Computed values

Crystal	Symmetry	Case	Functional	Calculated E_gap [eV]	experimental value
Li2RbCsI4	Imm2, no. 44	ε_biax = +1% in the (100) plane	DSH	6.34	-
zinc metal	Fm-3m, no. 225	-	HSE	0.00	Zn (P63/mmc): band gap = 0 eV (a metal, no gap)
AgInSn2	P4/mmm	+6.75% shear strain between [100] and [001]	HISS	0.00	-
TiAg2BeSe4	I-42m, no. 121	-	r2SCAN+D3(BJ)	0.87	-
ordered In0.8Ga0.2Sb	Imm2, no. 44	-	HSE	0.28	In0.8Ga0.2Sb (alloy, F-43m): band gap = 0.23 eV (polycrystal, 300 K, electrical and optical)
cadmium carbodiimide	R-3m, no. 166	ε_biax = +1% in the (0001) plane	TASK	3.51	-
wolframite-type magnesium molybdate	-	-	HSE	3.94	MgMoO4 (C2/m): optical gap = 4.97 eV (the energy at which the edge's Urbach tails converge, from 100 to 500 K, by optical absorption, on a single crystal)
lanthanum yttriate	Imma, no. 74	-	HSE	5.27	-
chalcopyrite zinc tin nitride	I-42d, no. 122	P = 7.5 GPa	evGW0@r2SCAN	1.15	-
Ruddlesden-Popper dibarium stannate	I4/mmm, no. 139	+1% strain along the [001] axis, no transverse cell relaxation	DD-RSH-CAM	5.52	-
Al3In3Sb2As4	P3m1, no. 156	P = 4 GPa	HSE	1.16	-
Pt2NbCd	P4/mmm, no. 123	-	M06-SX	0.00	-
magnesium methanide	Fm-3m, no. 225	-	LDA	0.75	-
AlZn2AgSr	Imm2, no. 44	-	HSE	0.00	-
wurtzite boron nitride	-	-	HSE	6.65	BN (hexagonal (hBN), P63/mmc): optical gap = 5.9 eV (electron energy loss spectroscopy)
Ti2BC	Amm2, no. 38	-	HSE	0.00	-
SnCaSe3	Pnma, no. 62	-	r²SCAN	0.54	-
Zn5STe4	R3m	-	DD-r2SCANH	1.68	-
Sc3Hf2AlRh6	Immm	-3.6% biaxial strain in the (010) plane, other dimensions held	AM05	0.00	-
wurtzite BeS	P63mc	-	HSE12s	4.68	BeS (F-43m): band gap = 5.5 eV
CuNbO3	R-3	on the lattice of CuVO3	WC	1.10	unstrained CuNbO3 (monoclinic, C2/m): band gap = 2.0 eV
aluminium nitride	F-43m, no. 216	under uniaxial strain of +0.75% in the [111] direction	GGA-PBEsol	3.16	unstrained AlN (zincblende, F-43m): band gap = 5.34 eV
CdZnC2N4	R-3m, no. 166	superlattice, 2/2 stacking	HSE	3.52	-
Ni2TiSi2	I4/mmm, no. 139	-	HISS	0.00	-